DFT (r2SCAN) run on LiZn2 [Fd-3m] finished: volume = 15 Å³/atom
DFT (r2SCAN) run on Ag3Sn2Sb [No. 194] finished: volume = 23 Å³/atom
DFT (r2SCAN) run on cubic potassium aluminate finished: volume = 16 Å³/atom; vs measured: KAlO2 (Pbca): volume = 14.35 Å³/atom (300 K, diffraction)
DFT (r2SCAN) run on Pd9In2Sn [No. 123] finished: volume = 16 Å³/atom
DFT (r2SCAN) run on NaSb(CO3)2 [No. 148] finished: volume = 12 Å³/atom
DFT (r2SCAN) run on Li4Pd7Ge6 [No. 229] finished: volume = 16 Å³/atom
DFT (r2SCAN) run on Pa2CN2 [No. 164] finished: volume = 15 Å³/atom
r2SCAN+rVV10 run on SnGeTe2 [No. 8] finished: volume = 30 Å³/atom